First-principles data

We ran rigid-ion Morse (force field) on GeSi3O8 (C2/m) (+0.75% biaxial strain in the (100) plane) and found that its energy relative to the unstrained cell is 1.779 meV/atom and its mean in-plane stress, positive in tension is 4.384 GPa.
When B2NP (Cm) (+0.75% biaxial strain in the (001) plane) is calculated with DFT-PBEsol, the longest distance from B to its first shell of neighbours is 1.938 Å and the strain normal to the (001) plane is -0.288 %.
When AgCu2Al3 (P4/mmm) is calculated with PET-OMat-S (machine-learned potential), the volume is 14.5 Å³/atom.
Experiment gives unstrained Fe0.5Ni0.5 (alloy, Fm-3m) a saturation moment per atom of 1.65 μB (magnetisation). We ran DFT-r2SCAN on tetrataenite (NiFe) (-4.5% biaxial strain in the (001) plane, other dimensions held) and found that its net magnetic moment is 1.66 μB/atom.